Measurements on YTaO4 (M' monoclinic, P2/c) find a formation enthalpy of -2067 kJ/mol (powder, 298 K, oxide melt solution calorimetry with literature oxide enthalpies). When yttrium tantalum oxide (YTaO₄) (space group P4̄m2) is calculated with DFT-LDA (remark: doubtful: it includes the strain energy of another functional's geometry), the formation energy is -3.6 eV per atom.